Simulation summary

rhombohedral Sr$_{3}$(BO$_{3}$)$_{2}$ [R$\bar{3}$c]; r²SCAN+rVV10; volume: 13.2 Å³ per atom; vs measured: volume 13.48 Å³/atom (diffraction)
GdICl2 [P21/m]; an estimate of Ce³⁺'s light (PBEsol ΔSCF and a learned potential's force constants); estimated Stokes shift of Ce³⁺: 0.26 eV; estimated width of each of Ce³⁺'s two emission bands at 300 K: 196 meV